Simulation summary

At the HSE06 level, ordered Sc0.8Al0.2N (I4/mmm, no. 139) (under 10 GPa pressure) shows a calculated VBM–CBM gap of 0.98 eV. According to GW (G0W0@PBE), KMgAs (potassium magnesium arsenide) (P4/nmm, no. 129) has a calculated VBM–CBM gap of 1.63 eV. At the r²SCAN level, AgCuCl2 (silver copper chloride) (P3m1, no. 156) (biaxially strained by +3.6% in the (0001) plane) shows a calculated VBM–CBM gap of 0.61 eV. According to LDA, Cu2Ag5In3 (Pm) (-3% biaxial strain in the (001) plane) has a calculated VBM–CBM gap of 0.00 eV. At the HSE06 level, Al3NiN (aluminum nickel nitride) (Pm-3m, no. 221) shows a calculated VBM–CBM gap of 0.00 eV. At the PBEsol level, Fe3P (iron phosphide) (I-4, no. 82) (uniaxial strain ε = +1% along [001]) shows a calculated VBM–CBM gap of 0.00 eV. According to HSE06@PBE, HfSSe (P3m1, no. 156) (biaxially strained by +2% in the (0001) plane) has a calculated VBM–CBM gap of 1.59 eV. According to GLLB-SC, ScB7N8 (Cm) (+3% uniaxial strain along [010]) has a calculated VBM–CBM gap of 3.37 eV. At the HSE06 level, ScBa2TaO6 (P4/mmm) (P4/mmm order with 67% unlike pairs) shows a calculated VBM–CBM gap of 4.37 eV. Experiment gives ScBa2TaO6 (Fm-3m) a band gap of 4.66 eV (powder, diffuse reflectance). According to LDA, ordered RuGe0.25Si0.75 (R3, no. 146) has a calculated VBM–CBM gap of 0.18 eV. According to HSE06, TlAlPAs (P3m1, no. 156) (keeping the InAlPAs lattice) has a calculated VBM–CBM gap of 0.51 eV. According to HSE06, ordered CdS0.75Te0.25 (P3m1, no. 156) has a calculated VBM–CBM gap of 0.78 eV. According to LDA, a nanosheet of Bi2Se3 (bismuth selenide) has a calculated VBM–CBM gap of 0.81 eV. At the HSE06 level, polar orthorhombic HfO2 (Pca21, no. 29) ((001) in-plane biaxial strain of +1.5%, no out-of-plane cell relaxation) shows a calculated VBM–CBM gap of 5.95 eV. When unstrained HfO2 (phase not stated) is measured, the band gap is 5.8 eV. At the GW (G0W0@PBE) level, SnSi4C5 (P3m1) shows a calculated VBM–CBM gap of 1.31 eV. According to GW (G0W0@PBE), ZrO2 (P42/nmc) (+2.4% biaxial strain in the (001) plane, other dimensions held) has a calculated VBM–CBM gap of 5.08 eV. When unstrained ZrO2 (tetragonal, P42/nmc) is measured, the band gap is 5.8 eV. According to HSEsol, Cr2HfZrN4 (chromium hafnium zirconium nitride) (Cmmm, no. 65) has a calculated VBM–CBM gap of 0.00 eV. At the LAK level, CoPd (P-6m2) shows a calculated VBM–CBM gap of 0.00 eV. Experimentally, Pd0.5Co0.5 (alloy) has a band gap of 0 eV (metallic, no gap). According to LDA, SnMoS2Se2 (Cm, no. 8) has a calculated VBM–CBM gap of 0.00 eV. According to HSE06@PBE, rock-salt CaO (Fm-3m) (at 9 GPa) has a calculated VBM–CBM gap of 5.61 eV. Experiment gives CaO (Fm-3m) at ambient pressure a band gap of 6.9 eV (direct, from optical data). At the PBEsol level, cubic diamond (C) (biaxially strained by -0.5% in the (111) plane) shows a calculated VBM–CBM gap of 4.04 eV. When unstrained C (diamond, Fd-3m) is measured, the band gap is 5.6 eV. At the r²SCAN level, ordered Hf0.8Zr0.2C (I4/mmm, no. 139) (biaxially strained by +1.5% in the (001) plane) shows a calculated VBM–CBM gap of 0.00 eV. According to HSEsol, CrSBr (Pmmn) has a calculated VBM–CBM gap of 1.69 eV. Experimentally, it has an optical gap of 1.34 eV (295 K, exciton resonance from polarised reflectance). According to GW (G0W0@PBE), ZrS2 (P-3m1) (-2.25% biaxial strain in the (0001) plane, other dimensions held) has a calculated VBM–CBM gap of 1.24 eV. As measured, unstrained ZrS2 (C6, P-3m1) has a band gap of 1.68 eV (indirect). According to HSE06@PBE, InTeI (P21/c, no. 14) has a calculated VBM–CBM gap of 1.67 eV. According to LDA, Ga4Br7 (gallium bromide) (R-3m, no. 166) (biaxially strained by +1.5% in the (0001) plane) has a calculated VBM–CBM gap of 1.94 eV. At the PBE level, FeNiB2 (iron nickel boride) (Imma, no. 74) (biaxially strained by +1.5% in the (001) plane) shows a calculated VBM–CBM gap of 0.00 eV. At the LDA level, a nanosheet of TaWS4 (tantalum tungsten sulfide) shows a calculated VBM–CBM gap of 0.00 eV. At the HSE06@PBE level, tetragonal CsAuI3 (I4/mmm, no. 139) shows a calculated VBM–CBM gap of 1.20 eV. In experiments on it, the band gap is 1.31 eV (mixed-valence double perovskite, direct). According to PBE, Sr2PbSnO6 (I4/m) (at 6 GPa) has a calculated VBM–CBM gap of 0.99 eV. At the GW (G0W0@PBE) level, SrFCl (P4/nmm) shows a calculated VBM–CBM gap of 8.77 eV. According to PBE+D3, InGa2As2Sb (P3m1) (+2% biaxial strain in the (10-10) plane, other dimensions held) has a calculated VBM–CBM gap of 0.00 eV.